Computed values

| Formula | Symmetry | System | observed | Functional | Remark | Result |
|---|---|---|---|---|---|---|
| cubic zinc monosulfide | - | +0.8% biaxial strain in the (001) plane | unstrained ZnS (zincblende, F-43m): electron mass 0.3 m_e (298 K) | DFT-r2SCAN | - | electron effective mass m* 0.20 m₀ |
| HfTiN2 | P-6m2 | - | - | DFT-r2SCAN | without LO-TO splitting | maximum zone-center phonon frequency (no LO-TO splitting) 674 cm⁻¹ |
| B2 Mo<sub>0.5</sub>W<sub>0.5</sub> | - | - | - | DFT-PBEsol | - | density 14.96 g cm⁻³; average nearest-neighbor distance ⟨d<sub>NN</sub>⟩ 2.722 Å; average distance between Mo and its 8 nearest neighbours 2.722 Å; average distance between W and its 8 nearest neighbours 2.722 Å |
| HfSiC<sub>2</sub> | P3m1 | -1.6% biaxial strain in the (0001) plane | - | optB88-vdW | - | hole effective mass m<sub>h</sub>* harmonically averaged over directions 0.511 m₀; ΔE vs. the undeformed cell 5.783 meV per atom; half-trace of the in-plane stress tensor (compression negative) -4.476 GPa |
| KO3Br | R3m | +2.4% biaxial strain in the (0001) plane | - | DFT (LDA) | - | hole effective mass m<sub>h</sub>* harmonically averaged over directions 2.020 m₀; ΔE vs. the undeformed cell 3.175 meV per atom; half-trace of the in-plane stress tensor (compression negative) 1.335 GPa |
| α-Ti | P63/mmc | -3.6% biaxial strain in the (0001) plane, other dimensions held | unstrained Ti (P63/mmc): plasma energy 2.52 eV (Drude fit by eye to infrared optical constants) | DFT-r2SCAN | - | average DOS within approximately ±0.2 eV of the Fermi level 0.856 states/eV per atom; direction-averaged Drude plasma frequency 3.981 eV; Drude plasma frequency for light polarized in the basal plane 3.834 eV; Drude ħω_p (c-axis component) 4.260 eV; product of resistivity and electron mean free path, averaged over directions 11.99 10⁻¹⁶ Ω m²; resistivity–mean free path product in the basal plane 13.53 10⁻¹⁶ Ω m² |
| titanium(IV) selenide (TiSe<sub>2</sub>) | Pbcn | - | - | AM05 | - | average DOS within approximately ±0.4 eV of the Fermi level 0.426 states/eV per atom |
| cadmium(II) telluride (CdTe) | - | +3% uniaxial strain along [001] | unstrained CdTe (F-43m): volume 34.01 Å³/atom (diffraction) | DFT-PBE | - | V/N 36.6 A^3/atom |
| NiYSb | F-43m | at 4.5 GPa | - | BLYP | - | calculated direct band gap 1.182 eV |
| GaBAsSb | R3m | +2.4% biaxial strain in the (0001) plane, other dimensions held | - | DFT (LDA) | - | calculated E<sub>gap</sub> 0.63 eV |
| GaYScN<sub>3</sub> | P3m1 | - | - | PET-OMAD-S (machine-learned potential) | - | V/N 11.6 A^3/atom |
| ordered Mg<sub>2</sub>Si<sub>0.25</sub>Ge<sub>0.75</sub> | Pm-3m | - | - | DFT (LDA) | - | formation energy per atom -0.28 eV per atom |
| Ta | Im-3m | +1.5% biaxial strain in the (001) plane, other dimensions held | - | DFT-PBEsol | - | resistivity–mean free path product in the basal plane 4.320 10⁻¹⁶ Ω m²; ρλ figure of merit for c-axis transport 4.167 10⁻¹⁶ Ω m²; ΔE vs. the undeformed cell 11.10 meV per atom; half-trace of the in-plane stress tensor (compression negative) 6.345 GPa |
| dinickel silicide (Ni<sub>2</sub>Si) | I4/mmm | - | Ni2Si (anti-PbCl2 type, low-temperature form, Pnma): formation enthalpy -132 kJ/mol, or -0.455 eV/atom (298 K) | DFT-PBE | - | formation energy per atom -0.39 eV per atom |
| Al<sub>2</sub>ScN<sub>3</sub> | P3m1 | +1% uniaxial strain along [0001] | - | GLLB-SC | - | hole effective mass m<sub>h</sub>* harmonically averaged over directions 0.877 m₀ |
| CsCl-type rhodium aluminide | - | at 4.5 GPa | - | DFT-r2SCAN | - | V/N 12.9 A^3/atom |
| ordered Mg<sub>0.5</sub>Zn<sub>0.5</sub>Se | R-3m | +1% biaxial strain in the (0001) plane | - | SevenNet-l3i5 (machine-learned potential) | - | V/N 20.5 A^3/atom |
| L10 CuAu | P4/mmm | - | volume 14.39 Å³/atom (diffraction) | PET-OMAD-S (machine-learned potential) | - | V/N 14.2 A^3/atom |
| GaBAs2 | R3m | +3% uniaxial strain along [0001] | - | PET-OMat-S (machine-learned potential) | - | V/N 19.0 A^3/atom |
| 2H-SnS2 | P-3m1 | -1% biaxial strain in the (0001) plane | unstrained SnS2 (P-3m1): highest zone-centre phonon 339 cm⁻¹ (single crystal, room-temperature far-infrared reflectivity) | PBE+D3(BJ) | without LO-TO splitting | maximum zone-center phonon frequency (no LO-TO splitting) 340 cm⁻¹ |
| Pd<sub>2</sub>La | P6/mmm | - | - | DFT-r2SCAN | - | formation energy per atom -0.78 eV per atom |
| cubic boron antimonide | - | - | - | DFT-PBEsol | - | density 6.143 g cm⁻³; average nearest-neighbor distance ⟨d<sub>NN</sub>⟩ 2.266 Å; cell parameter a 5.234 Å; ⟨d⟩ from the Sb site to its 4 NNs 2.266 Å |
| Zr<sub>2</sub>VCN<sub>2</sub> | P3m1 | - | - | DFT-PBEsol | - | resistivity–mean free path product in the basal plane 11.46 10⁻¹⁶ Ω m²; ρλ figure of merit for c-axis transport 15.81 10⁻¹⁶ Ω m²; Voigt-Reuss-Hill Poisson ratio ν<sub>VRH</sub> 0.240; polycrystalline longitudinal elastic wave velocity v<sub>l</sub> 8.393 km s⁻¹; v<sub>t</sub> (polycrystal) 4.909 km s⁻¹; elastic-constant Debye temperature T<sub>D</sub> 731.1 K |
| MoWHfC<sub>3</sub> | P3m1 | - | - | PET-OMAD-S (machine-learned potential) | - | elastic stiffness constant C<sub>44</sub> 197.6 GPa; Voigt-Reuss-Hill Poisson ratio ν<sub>VRH</sub> 0.286; polycrystalline longitudinal elastic wave velocity v<sub>l</sub> 6.176 km s⁻¹; v<sub>t</sub> (polycrystal) 3.378 km s⁻¹; elastic-constant Debye temperature T<sub>D</sub> 506.9 K |
| WCSi | I4mm | - | - | revPBE | - | calculated E<sub>gap</sub> 0.00 eV |
| Zn2STe | P3m1 | at 1 GPa | - | DFT (LDA) | - | electron effective mass m* 0.14 m₀ |
| HfTiCN | P4/mmm | - | - | DFT-PBE | - | formation energy per atom -1.36 eV per atom |
| AuHf<sub>2</sub> | I4/mmm | +2.4% biaxial strain in the (001) plane, other dimensions held | - | DFT-r2SCAN | - | resistivity–mean free path product in the basal plane 20.05 10⁻¹⁶ Ω m²; ρλ figure of merit for c-axis transport 35.66 10⁻¹⁶ Ω m²; ΔE vs. the undeformed cell 21.33 meV per atom; half-trace of the in-plane stress tensor (compression negative) 6.703 GPa |
| AlCu<sub>2</sub>Ru | F-43m | - | - | MACE-MPA-0 (machine-learned potential) | - | Hill-averaged shear modulus G<sub>H</sub> 56.34 GPa; Hill Young's modulus E<sub>H</sub> 153.1 GPa; elastic stiffness constant C<sub>11</sub> 207.5 GPa; elastic stiffness constant C<sub>12</sub> 166.7 GPa; elastic stiffness constant C<sub>44</sub> 107.9 GPa; Voigt-Reuss-Hill Poisson ratio ν<sub>VRH</sub> 0.358 |
| Al2AsP | R-3m | - | - | DFT-PBEsol | - | density 3.906 g cm⁻³; average nearest-neighbor distance ⟨d<sub>NN</sub>⟩ 2.547 Å; cell parameter a 3.605 Å; c lattice constant 18.11 Å; ⟨d⟩ from the As site to its 6 NNs 2.623 Å |
| Ni<sub>2</sub>LiGe | Fm-3m | on the lattice of LiNi2Sn | - | DFT-PBEsol | - | average nearest-neighbor distance ⟨d<sub>NN</sub>⟩ 2.561 Å; ⟨d⟩ from the Ge site to its 8 NNs 2.561 Å |
| hexagonal titanium diboride | - | at 2.5 GPa | TiB2 (hexagonal, P6/mmm) at ambient pressure: bulk modulus 252 GPa (from single-crystal elastic constants) | PET-OMAD-S (machine-learned potential) | - | bulk modulus K 254 GPa |